Computed values

compound	space group	case	method	remark	result	experiment
monoclinic yttrium orthoniobate (YNbO4)	P21, #4	+2.25% uniaxial strain along [001]	DFT-PBEsol	-	calculated band gap 2.75 eV	unstrained YNbO4 (C2/c): optical gap 4.3 eV (luminescence excitation spectrum)
tetragonal ordered Ge0.125Si0.875	I-42m, #121	on the lattice of SnSi7	DFT-PBE	-	calculated smallest direct gap 0.793 eV	-
elemental silicon (Si)	-	at 8 GPa	GFN1-xTB (tight binding)	-	shear modulus (Hill average) 47.49 GPa; Young's modulus (Hill average) 126.8 GPa; elastic constant C11 173.2 GPa; elastic constant C12 106.3 GPa; elastic constant C44 60.06 GPa	Si (Fd-3m): shear modulus 66.6 GPa (isotropic aggregate from single-crystal elastic constants); Si (Fd-3m) at ambient pressure: Young's modulus 163 GPa, C44 79.6 GPa (single crystal, 298 K, adiabatic); Si (cubic, Fd-3m) at ambient pressure: C11 165.7 GPa (single crystal); Si (diamond, Fd-3m) at ambient pressure: C12 63.9 GPa (300 K)
orthorhombic TaNiAl	Cmmm, #65	-	MACE-MPA-0 (machine-learned potential)	doubtful: it relaxed to a cell whose proportions differ from the given one's by over 8%	shear modulus (Hill average) 61.88 GPa; Young's modulus (Hill average) 165.0 GPa; Poisson's ratio (Hill average) 0.333; longitudinal speed of sound in a polycrystal 4.926 km/s; transverse speed of sound in a polycrystal 2.463 km/s; elastic Debye temperature 337.6 K	-
cubic La2ScGaO6	Fm-3m, #225	-	DFT-PBEsol	-	energy of formation -3.12 eV per atom	-
orthorhombic In2GaSe3	Immm, #71	-	PET-MAD-S 1.6 (machine-learned potential)	-	volume 23.9 Å³ per atom	-
tetragonal ThNi2Ge2	I4/mmm, #139	+1.5% biaxial strain in the (001) plane	DFT-PBEsol	-	calculated band gap 0.00 eV	-
ZnGeN2	R-3m	-	PET-OMat-S (machine-learned potential)	-	volume 9.9 Å³ per atom	ZnGeN2 (Pna21): volume 11.40 Å³/atom (diffraction)
tetragonal Na2Mn2CS	P4mm, #99	-	SevenNet-l3i5 (machine-learned potential)	doubtful: it relaxed to a cell whose proportions differ from the given one's by over 8%	bulk modulus 25 GPa	-
hexagonal LuLaRu6Si4	P6/mmm, #191	-	PET-OMAD-S (machine-learned potential)	-	energy of formation -0.62 eV per atom	-
trigonal ordered AlP0.5As0.5	P3m1, #156	+2% uniaxial strain along [0001]	DFT-PBE	-	mean electron mass 0.34 electron masses	-
monoclinic Ag2ZnC4N4S4	C2/c, #15	-	DFT-PBEsol	-	volume 20.1 Å³ per atom	volume 19.50 Å³/atom (178 K, diffraction)
HgBa2CdO4	P4/mmm	-	MACE-MPA-0 (machine-learned potential)	-	volume 21.4 Å³ per atom	-
trigonal Ga3PSb2	P3m1, #156	+3% uniaxial strain along [11-20], other dimensions held	PET-OMAD-S (machine-learned potential)	-	energy relative to the unstrained cell 6.539 meV/atom; uniaxial stress, positive in tension 2.697 GPa	-
tetragonal ordered Sn0.25Si0.75	P-4m2, #115	-	DFT-PBEsol	-	lattice constant a 4.027 Å; lattice constant c 5.732 Å; density 3.626 g/cm³; mean distance to the nearest neighbour 2.433 Å; shortest distance from Si to its first shell of neighbours 2.391 Å; longest distance from Si to its first shell of neighbours 2.556 Å	-
tetragonal Sr3ZnFe2O6	P4/mmm, #123	-	DFT (LDA)	-	density of states within about 0.4 eV of the Fermi level 0.403 states/eV per atom; spin polarisation near the Fermi level -57.91 %; largest spin moment on one atom 2.224 μB	-
Ba2TiPbO6	Amm2	-1.5% biaxial strain in the (001) plane	DFT (r2SCAN)	-	volume 14.3 Å³ per atom	-
CsRbZrF6	P-3m1	+0.75% uniaxial strain along [1-100]	MACE-MPA-0 (machine-learned potential)	-	energy relative to the unstrained cell 0.078 meV/atom; uniaxial stress, positive in tension 0.159 GPa	-
tetragonal AgIn4	I4/mmm, #139	-	DFT (r2SCAN)	-	energy of formation 0.01 eV per atom	-
monoclinic Ga4Al2P3As3	Cm, #8	+2% uniaxial strain along [010]	PET-OMat-S (machine-learned potential)	-	energy relative to the unstrained cell 2.934 meV/atom; uniaxial stress, positive in tension 2.113 GPa	-
monoclinic Zr2WTiSi4	Pm, #6	-	SevenNet-l3i5 (machine-learned potential)	without LO-TO splitting	top optical phonon 430 cm⁻¹	-
cubic tritin tetranitride (Sn3N4)	I-43d, #220	-	PET-OMAD-S (machine-learned potential)	-	bulk modulus 96 GPa	Sn3N4 (γ, spinel, Fd-3m): bulk modulus 149 GPa (equation of state)
hexagonal HfWN2	P-6m2, #187	-	MACE-MPA-0 (machine-learned potential)	-	shear modulus (Hill average) 94.33 GPa; Young's modulus (Hill average) 242.9 GPa; elastic constant C11 317.1 GPa; elastic constant C12 117.7 GPa; elastic constant C13 121.0 GPa; elastic constant C33 364.0 GPa	-
hexagonal TiWO2	P-6, #174	-	DFT (LDA)	-	density of states within about 0.4 eV of the Fermi level 0.681 states/eV per atom	-